Experimentally, InAs0.50Sb0.50 (alloy, zinc blende, F-43m) has a band gap of 0.11 eV (film, 5 K, magneto-infrared transmission). Within r²SCAN, In₂AsSb (110) (Pmc2₁, no. 26) (15.4 Å film) is found to have a computed E_gap of 0.67 eV.
Within PBEsol, Sr₄LiAg₃Te₄F₄ (I-42m, no. 121) is found to have a computed E_gap of 1.65 eV.
Within HSE06, a thin (001)-oriented layer of Ta₁₀Nb (about 7 Å thick ({510} on the underlying cubic axes), with Ti for the outermost Ta) is found to have a computed E_gap of 0.00 eV.
Within vdW-DF2, WSnS₃Te (110) (Imm2, no. 44) (10.5 Å film) is found to have a computed E_gap of 0.00 eV.
Within HISS, PrTlTe₂ (R-3m, no. 166) is found to have a computed E_gap of 0.00 eV.
Within HSE06, FrAg₃S₂ (P-3m1, no. 164) is found to have a computed E_gap of 3.13 eV.
A sheet of PtNb2Se6 (C2/m) (1 layer) was studied in r²SCAN+D3(BJ), where its computed E_gap equals 0.00 eV.
A thin (001)-oriented layer of MnNi₂ (about 11 Å thick ({100} on the underlying cubic axes), with Co for the outermost Mn) was studied in HSE06, where its computed E_gap equals 0.00 eV.
Within r²SCAN, Li₂MgTiO₄ (100) (I-4m2, no. 119) (6.0 Å film) is found to have a computed E_gap of 2.29 eV.
Ag₂Cu₃ (101) (P4/mmm, no. 123) (8.3 Å film) was studied in WC, where its computed E_gap equals 0.00 eV.
Mg₇Pd₂Ag (11-20) (P3m1, no. 156) (9.2 Å film) was studied in HSE06, where its computed E_gap equals 0.00 eV.
Within HSEsol, Ru₂Co₃Ni (11-20) (P3m1, no. 156) (3.9 Å film) is found to have a computed E_gap of 0.00 eV.
Within r²SCAN+D4, the (110) surface of BaSrCdAs2 (Cmc21) (8.7 Å film) is found to have a computed E_gap of 1.02 eV.
Sr6As2PAt3 (C2/m) was studied in HSE06, where its computed E_gap equals 2.20 eV.
Y₂PtSi (P2₁/m, no. 11) was studied in r²SCAN, where its computed E_gap equals 0.00 eV.
Within HSE06, a (001)-oriented surface of dipotassium tetrafluorozincate (K₂ZnF₄) (I4/mmm, no. 139) (13.0 Å film) is found to have a computed E_gap of 6.35 eV.
ScZr₅N₆ (010) (C2/m, no. 12) (4.8 Å film) was studied in HISS, where its computed E_gap equals 0.00 eV.
Within r²SCAN, BaCuZn₂ (11-20) (R-3m, no. 166) (4.3 Å film) is found to have a computed E_gap of 0.00 eV.
Within PBEsol, Hf₂AgAuCu₈ (P-4m2, no. 115) is found to have a computed E_gap of 0.00 eV.
Within HISS, Hf₄Ti₂PdSb (Pm, no. 6) is found to have a computed E_gap of 0.00 eV.
Within HSE06, the (001) surface of Ti3CuGa3 (C2/m) (13.4 Å film) is found to have a computed E_gap of 0.00 eV.
Within HSE06, Ti5In2Sn (I4/mmm) is found to have a computed E_gap of 0.00 eV.
Within HSE12, CsRbPdSe₂ (010) (Imm2, no. 44) (11.4 Å film) is found to have a computed E_gap of 1.32 eV.
Within r²SCAN+D3(BJ)-ATM+SOC, Mg₃Ga (10-11) (R-3m, no. 166) (10.4 Å film) is found to have a computed E_gap of 0.00 eV.